{"compound": "kagome LuMn₆Sn₆", "space_group": "P6/mmm", "system": "+2% biaxial strain in the (0001) plane, other dimensions held", "experimental value": "unstrained LuMn6Sn6 (P6/mmm): ordered moment 2.14 μB (for Mn, 2 K, neutron diffraction)", "method": "WC", "mean density of states in a window of roughly ±0.4 eV centred on EF [states/eV per atom]": 0.671, "spin polarization ratio near the Fermi energy [%]": -16.23, "maximum local spin moment [μB]": 2.461}
{"compound": "Pd₃Ge (palladium germanide)", "space_group": "Fm3̄m", "system": "at 15 GPa", "method": "r2SCAN meta-GGA", "a [Å]": 6.050, "mass density [g/cm3]": 11.76, "mean distance to the closest neighbouring atom [Å]": 2.620, "avg. NN distance at the Pd site (8 neighbors) [Å]": 2.620}
{"compound": "InAuSe (indium gold selenide)", "space_group": "Cmme", "method": "GGA-PBE", "calculated bandgap energy [eV]": 0.0}
{"compound": "RuCoIrSi₆ (ruthenium cobalt iridium silicide)", "space_group": "Imm2", "method": "PET-OMat-S (machine-learned potential)", "V/N [Å^3/atom]": 14}
{"compound": "C3 Si1", "space_group": "P4̄m2", "method": "DFT-LDA", "V/N [Å^3/atom]": 8}
{"compound": "Bi₂RuFeO₆ (bismuth ruthenium iron oxide)", "space_group": "C2/m", "method": "GGA-PBE", "V/N [Å^3/atom]": 13}
{"compound": "C1 N2 Nb2 Ta1", "space_group": "Immm", "method": "GGA-PBEsol", "a [Å]": 3.119, "b lattice parameter [Å]": 4.398, "cell length c [Å]": 9.349, "mass density [g/cm3]": 10.54, "mean distance to the closest neighbouring atom [Å]": 2.179, "min. Ta–1NN distance [Å]": 2.192}
{"compound": "Cu3TaAs2I2", "space_group": "Cmm2", "system": "at 3 GPa", "method": "GGA-PBEsol", "remark": "without LO-TO splitting", "highest optical phonon frequency at Γ [cm⁻¹]": 278}
{"compound": "ordered Hg₀.₅Zn₀.₅S₀.₅Se₀.₅", "space_group": "P3m1", "method": "HSE06 hybrid DFT", "calculated minimum vertical band gap [eV]": 0.650}
{"compound": "AgCu2AuSn2", "space_group": "I4mm", "method": "GGA-PBEsol", "calculated bandgap energy [eV]": 0.0}
{"compound": "ordered Zr₀.₄Ti₀.₆N", "space_group": "R3̄m", "system": "at 6 GPa", "method": "GGA-PBE", "mean density of states in a window of roughly ±0.2 eV centred on EF [states/eV per atom]": 0.383}
{"compound": "BiGaN₂ (bismuth gallium nitride)", "space_group": "P4/mmm", "method": "PET-MAD-S 1.6 (machine-learned potential)", "elastic tensor component C44 [GPa]": 87.35, "νH": 0.272, "longitudinal sound velocity vl (polycrystalline) [km/s]": 5.377, "transverse elastic wave velocity in the polycrystal [km/s]": 3.010, "Debye temperature from elastic constants [K]": 418.1}
{"compound": "pyrite-type PtSb₂", "experimental value": "formation enthalpy -161 kJ/mol, or -0.556 eV per atom (at 298 K, by direct synthesis calorimetry)", "method": "PW91", "remark": "doubtful: it includes the strain energy of another functional's geometry", "formation enthalpy [eV/atom]": -0.4}
{"compound": "cubic Na₃SbSe₄", "system": "+2.4% biaxial strain in the (001) plane, other dimensions held", "method": "HSE06 hybrid DFT", "calculated minimum vertical band gap [eV]": 1.945}
{"compound": "bcc Au", "experimental value": "Au (Fm-3m): volume 16.88 Å³/atom (293 K, diffraction)", "method": "r2SCAN meta-GGA", "V/N [Å^3/atom]": 18}
{"compound": "ordered Sc₀.₅In₀.₅N", "space_group": "Pmn2₁", "system": "+1.6% uniaxial strain along [001]", "method": "r2SCAN meta-GGA", "V/N [Å^3/atom]": 15}
{"compound": "Sc₆GaN₇ (scandium gallium nitride)", "space_group": "R3̄m", "method": "GGA-PBEsol", "calculated bandgap energy [eV]": 0.2}
{"compound": "Ag11CuSn4", "space_group": "Fmm2", "system": "+3% biaxial strain in the (010) plane", "method": "r2SCAN meta-GGA", "a [Å]": 9.837, "b lattice parameter [Å]": 11.57, "cell length c [Å]": 10.71, "mass density [g/cm3]": 9.394, "mean distance to the closest neighbouring atom [Å]": 2.870, "min. Ag–1NN distance [Å]": 2.832}
{"compound": "ordered AlAs₀.₅Sb₀.₅", "space_group": "C222", "system": "-3% uniaxial strain along [100]", "method": "HSE06@PBE", "calculated minimum vertical band gap [eV]": 1.690}
{"compound": "ordered Hf₀.₅Zr₀.₅C", "space_group": "R3̄m", "system": "at 2.5 GPa", "method": "GGA-PBE", "a [Å]": 3.297, "cell length c [Å]": 16.15, "mass density [g/cm3]": 9.626, "mean distance to the closest neighbouring atom [Å]": 2.326, "min. Zr–1NN distance [Å]": 2.342, "maximum first-shell bond length around zirconium [Å]": 2.342}
{"compound": "Ga6PAs2Sb3", "space_group": "Pm", "method": "GGA-PBE", "min. As–1NN distance [Å]": 2.475, "maximum first-shell bond length around arsenic [Å]": 2.537}
{"compound": "SnZnTe2", "space_group": "R-3m", "system": "at 1 GPa", "method": "GGA-PBEsol", "V/N [Å^3/atom]": 26}
{"compound": "Co-Pt-Ni compound Co₂Pt₃Ni", "space_group": "C2/m", "system": "-1.5% biaxial strain in the (001) plane", "method": "GGA-PBEsol", "maximum first-shell bond length around cobalt [Å]": 2.719, "out-of-plane strain normal to (001) [%]": 1.538}
{"compound": "CsCl-type MgPd", "method": "GGA-PBE", "remark": "doubtful; without LO-TO splitting", "highest optical phonon frequency at Γ [cm⁻¹]": 215}